Computed values

cubic LaAlO3 in Pm-3m | DFT (PBEsol) | average volume per atom 11 Å³/atom; vs measured: volume 11.08 Å³/atom (diffraction)
Eu2AgAl6Si4 in R-3m | PBE+U | average volume per atom 21 Å³/atom